DFT results

Pt2Si (I4/mmm) was studied in PBE, where its mean atomic volume equals 15.8 Å^3/atom. In the lab, Pt2Si (I4/mmm) shows a volume of 15.49 Å³/atom (diffraction).
Al2Ti (#139) was studied in PBEsol, where its mean atomic volume equals 15.9 Å^3/atom. In the lab, Al2Ti (Cmmm) shows a volume of 16.09 Å³/atom (diffraction).